Computed values

## hexagonal ordered Cs$_{0.5}$Rb$_{0.5}$YSe$_{2}$ (11$\bar{2}$0) surface (No. 187), 6.3 Å thick layer
SevenNet-0 (machine-learned potential) results
surface formation energy: 0.49 J/m2

## hexagonal yttrium ruthenium indium germanide (Y$_{3}$RuIn$_{3}$Ge$_{2}$) (No. 189), (10$\bar{1}$0) slab, 6.3 Å thick layer
MS0 results
average DOS within approximately ±0.2 eV of the Fermi level: 0.525 states/eV per atom

## trigonal calcium lanthanum palladium arsenide (CaLaPd$_{2}$As$_{2}$) (No. 164), neutral vacancy on the arsenic sublattice, supercell size: 24 atoms
rMS-RPBEl results
remark: doubtful
average DOS within approximately ±0.4 eV of the Fermi level: 0.319 states/eV per atom

## trigonal tantalum tungsten molybdenum nitride (TaWMo$_{2}$N$_{4}$) (No. 164)
r2SCAN+D3(BJ) results
average DOS within approximately ±0.4 eV of the Fermi level: 0.346 states/eV per atom

## rhombohedral strontium bismuth oxide (SrBiO$_{3}$) (No. 146), neutral lithium interstitial, supercell size: 30 atoms
DFT-HSE06 results
remark: doubtful
calculated width of the largest electronic gap close to E$_{F}$: 1.271 eV

## orthorhombic beryllium cadmium telluride (BeCd$_{4}$Te$_{5}$) (No. 44), (100) slab, 6.7 Å thick layer
DFT-PBEsol results
calculated energy gap: 1.59 eV

## V2TaNb2C5 (C2/m), neutral V vacancy, 30-atom cell
DFT-r2SCAN results
average DOS within approximately ±0.4 eV of the Fermi level: 0.335 states/eV per atom

## CaMo2O4 (Imma), V substituting for Mo, 1 in 8
GAM results
remark: doubtful: it includes the strain energy of another functional's geometry
substitution energy: -1.77 eV

## InBi2Te4 (R-3m), neutral Te vacancy (3-fold site), 28-atom cell
r2SCAN+D3(BJ) results
average outward relaxation of the first-neighbor shell around the defect: -0.118 angstrom
largest host-atom relaxation distance: 0.141 angstrom

## Sr5Mg (P-62m), (10-10) surface, 6.1 Å film
DFT-r2SCAN results
surface formation energy: 0.43 J/m2

## BaRh2Zn2 (I4/mmm)
DFT (LDA) results
remark: doubtful: it includes the strain energy of another functional's geometry
formation energy: -0.22 eV atom⁻¹

## tetragonal LaIr$_{2}$GeP (No. 129)
PET-OMat-S (machine-learned potential) results
Voigt–Reuss–Hill shear modulus: 65.68 GPa
isotropic Young's modulus in the Voigt–Reuss–Hill (VRH) scheme: 173.6 GPa
second-order elastic constant C$_{11}$: 213.2 GPa
second-order elastic constant C$_{12}$: 134.5 GPa
second-order elastic constant C$_{13}$: 128.4 GPa
second-order elastic constant C$_{33}$: 257.2 GPa

## hexagonal intermetallic Pt$_{3}$Pd (0001) surface (No. 194), 9.3 Å thick layer
DFT-HSE06 results
remark: doubtful
average DOS within approximately ±0.2 eV of the Fermi level: 0.973 states/eV per atom

## In2SnGeGa2Te6 (Amm2)
DFT-HSE06 results
average DOS within approximately ±0.4 eV of the Fermi level: 0.335 states/eV per atom
energy of mixing ΔE$_{mix}$ (reference states: InGeGaTe$_{3}$ and InSnGaTe$_{3}$, both in space group I4mm): 5.098 meV per atom

## Rh2MoO6 (P42/mnm), (001) surface, 9.0 Å film
DFT-PBEsol results
average DOS within approximately ±0.2 eV of the Fermi level: 0.603 states/eV per atom

## cubic lithium strontium tantalum oxide (Li$_{3}$SrTa$_{4}$O$_{12}$) (No. 204), zinc replacing lithium, substitution level 1/6
PET-OMat-S (machine-learned potential) results
substitution energy: 3.61 eV

## tetragonal intermetallic RhNiAl$_{2}$ (No. 123), neutral aluminum on the nickel site (next to 8 Al, 1 Ni and 5 Rh), supercell size: 24 atoms
HSE03 results
remark: doubtful: the average over energy may be far from the value at the Fermi level itself, and can even change the other way
average DOS within approximately ±0.4 eV of the Fermi level: 0.387 states/eV per atom

## PtIn2 (Fm-3m), Sc substituting for In, 1 in 16
DFT (LDA) results
average DOS within approximately ±0.4 eV of the Fermi level: 0.441 states/eV per atom

## Sc2In3AlN6 (Pmm2), neutral Sc vacancy (site 2 of 2), 48-atom cell
DFT-r2SCAN results
remark: doubtful: the moment doesn't fit the electron count, so bands are partly filled on this k-mesh
M$_{tot}$ per cell: 2.392 Bohr magnetons
largest on-site spin moment: 0.325 Bohr magnetons

## BaTiO3 (Amm2), Mg substituting for Ti, 1 in 8
B3LYP results
calculated width of the largest electronic gap close to E$_{F}$: 2.775 eV
calculated HOMO-LUMO energy gap ΔE$_{HL}$: 1.682 eV
largest on-site spin moment: 0.762 Bohr magnetons
lab value: undoped BaTiO3 (tetragonal, P4mm): band gap 3.3 eV

## monoclinic tantalum cobalt iridium germanide (Ta$_{4}$Co$_{3}$IrGe$_{4}$) (No. 6)
PET-OMat-S (machine-learned potential) results
polycrystalline transverse sound velocity: 2.599 km/s
Θ$_{D}$ (elastic): 354.8 K

## tetragonal intermetallic YHf$_{4}$Ru$_{5}$ (110) surface (No. 123), 6.9 Å thick layer
DFT-HSE06 results
remark: doubtful: it includes the strain energy of another functional's geometry
surface formation energy: 2.55 J/m2

## TlSe-type In$_{0.5}$Ga$_{0.5}$Te (No. 140), beryllium replacing gallium, substitution level 1/8
DFT-r2SCAN results
lattice parameter along the a axis: 8.404 angstrom
cell length c: 6.792 angstrom
doped-site bond distance d$_{avg}$, averaged over the 4 nearest neighbours: 2.517 angstrom
relative variation of the volume per atom: -3.162 %

## orthorhombic intermetallic Ta$_{3}$W$_{2}$Mo$_{2}$ (No. 69)
DFT-HSE06 results
V/N: 16.5 Å³ per atom

## orthorhombic nickel zinc oxide (Ni$_{4}$ZnO$_{5}$) (No. 71), (001) slab, 7.3 Å thick layer
DFT-PBEsol results
remark: not the ground state; doubtful
surface formation energy: 1.30 J/m2

## hexagonal zinc telluride (ZnTe) (No. 181), mercury replacing zinc, substitution level 1/12
DFT-HSE06 results
calculated width of the largest electronic gap close to E$_{F}$: 1.055 eV
calculated HOMO-LUMO energy gap ΔE$_{HL}$: 1.055 eV
lab value: undoped ZnTe (phase not stated): band gap 2.26 eV (300 K, direct; zincblende and wurtzite not distinguished)

## orthorhombic SiO$_{2}$ (No. 72), zinc replacing silicon (site 2 of 2), substitution level 1/12
CAM-B3LYP results
calculated HOMO-LUMO energy gap ΔE$_{HL}$: 4.844 eV
M$_{tot}$ per cell: 2 Bohr magnetons
largest on-site spin moment: 0.723 Bohr magnetons

## tetragonal strontium germanide (Sr$_{5}$Ge$_{3}$) (No. 140)
AM05 results
remark: doubtful: the average over energy may be far from the value at the Fermi level itself, and can even change the other way
average DOS within approximately ±0.4 eV of the Fermi level: 0.554 states/eV per atom

## spinel Mg$_{2}$VO$_{4}$, antimony replacing magnesium, substitution level 1/8
DFT-HSE06 results
average DOS within approximately ±0.4 eV of the Fermi level: 0.019 states/eV per atom
M$_{tot}$ per cell: 5 Bohr magnetons
largest on-site spin moment: 1.552 Bohr magnetons

## BaIrO3 (C2/c), As substituting for O (site 5 of 5), 1 in 18
DFT-HSE06 results
average DOS within approximately ±0.4 eV of the Fermi level: 0.376 states/eV per atom

## TiAl2 (I41/amd)
DFT-r2SCAN results
V/N: 15.7 Å³ per atom
lab value: TiAl2 (Cmmm): volume 16.09 Å³/atom (diffraction)

## TaWGeSi3 (P4mm), neutral W-on-Ta antisite, 24-atom cell, from the pure elements
optB88-vdW results
remark: doubtful: it includes the strain energy of another functional's geometry
E$_{f}$: 0.24 eV